{"formula": "NaLiB2F8", "sg": "Amm2", "case": "-0.5% biaxial strain in the (010) plane", "xc": "PBEsol", "longest distance from B to its first shell of neighbours [Å]": 1.416}
{"formula": "PdPt3SiGe3", "sg": "Pm", "xc": "PBEsol", "volume [Å³ per atom]": 15.8}
{"formula": "B2 AuCd", "xc": "r2SCAN+rVV10", "density of states within about 0.2 eV of the Fermi level [states/eV per atom]": 0.232, "mean Fermi velocity [10⁵ m/s]": 15.81}
{"formula": "AgGaO2", "sg": "R-3m", "case": "on the lattice of AgInO2", "measured": "unstrained AgGaO2 (3-layer polytype, R-3m): highest zone-centre phonon = 674 cm⁻¹ (powder, Raman)", "xc": "PET-OMat-S+D3(BJ) (machine-learned potential)", "remark": "without LO-TO splitting", "highest zone-center phonon [cm⁻¹]": 501}
{"formula": "Mg6Sb3As", "sg": "R-3m", "case": "at 3 GPa", "xc": "TPSS", "volume [Å³ per atom]": 26.2}
{"formula": "NaCl-type HgTe", "case": "rock-salt (B1) input geometry", "measured": "HgTe (F-43m): volume = 33.70 Å³/atom (diffraction)", "xc": "rSCAN", "volume [Å³ per atom]": 28.4}
{"formula": "ScAlB2N4", "sg": "Pm", "case": "-1% uniaxial strain along [001]", "xc": "PBEsol", "volume [Å³ per atom]": 8.5}
{"formula": "In2Ga2P3As", "sg": "Pmm2", "case": "-1% uniaxial strain along [100]", "xc": "PBEsol", "volume [Å³ per atom]": 23.2}
{"formula": "ordered Ge1.5Sn1.5N4", "sg": "R-3m, rhombohedral", "xc": "PBEsol", "remark": "without LO-TO splitting", "highest zone-center phonon [cm⁻¹]": 751}
{"formula": "SrBiSbO6", "sg": "P312, trigonal", "xc": "PBE", "theoretical smallest direct gap [eV]": 1.834}
{"formula": "Sr2AlTaO6", "sg": "P4/mmm, tetragonal", "xc": "PBE", "electron effective mass [electron masses]": 0.42}
{"formula": "MgPb", "sg": "Pmma", "case": "+2% uniaxial strain along [010], other dimensions held", "xc": "PBEsol", "density of states within about 0.2 eV of the Fermi level [states/eV per atom]": 0.423, "mean Fermi velocity [10⁵ m/s]": 11.54}
{"formula": "ordered Hf0.75Zr0.25O2", "sg": "P-4m2, tetragonal", "case": "ε_biax = +3% in the (110) plane", "xc": "PET-OMAD-S (machine-learned potential)", "volume [Å³ per atom]": 11.4}
{"formula": "β-Zn2V2O7", "sg": "C2/m", "xc": "PBEsol", "theoretical band gap [eV]": 2.19}
{"formula": "Cd2AsI", "sg": "P-6m2, hexagonal", "xc": "r2SCAN", "volume [Å³ per atom]": 27.4}
{"formula": "LiNbO3-type ZnSnO3", "measured": "band gap = 3.4 eV", "xc": "r2SCANh", "theoretical smallest direct gap [eV]": 2.554}
{"formula": "GaS", "case": "sheet", "xc": "PBEsol", "lowest optical phonon at the zone centre (negative if imaginary) [cm⁻¹]": 67.21}
{"formula": "NiCdGa4Bi4", "sg": "C222, orthorhombic", "case": "pressure: 4.5 GPa", "xc": "PBE", "density of states within about 0.2 eV of the Fermi level [states/eV per atom]": 0.506}
{"formula": "Pb6SSe3Te2", "sg": "P3m1, trigonal", "xc": "PBE", "remark": "doubtful", "hole mass (harmonic mean over directions) [m_e]": 0.114}
{"formula": "MgCd3S2Se2", "sg": "Cm", "xc": "PBEsol", "volume [Å³ per atom]": 25.9}
{"formula": "Sn2PbSi", "sg": "R3m, rhombohedral", "xc": "PBE", "volume [Å³ per atom]": 34.3}
{"formula": "PbS2O5", "sg": "P21/c", "case": "+3% biaxial strain in the (001) plane", "xc": "PBEsol", "lattice constant a [Å]": 4.609, "lattice constant b [Å]": 9.539, "lattice constant c [Å]": 12.03, "density [g/cm³]": 4.673, "mean distance to the nearest neighbour [Å]": 1.651, "shortest distance from Pb to its first shell of neighbours [Å]": 2.474}
{"formula": "alpha-Sn", "measured": "volume = 34.19 Å³/atom (diffraction)", "xc": "LAK", "volume [Å³ per atom]": 38.0}
{"formula": "MgSc2C2", "sg": "P-6m2", "case": "+1% biaxial strain in the (0001) plane, other dimensions held", "xc": "HSE06", "theoretical smallest direct gap [eV]": 0.738}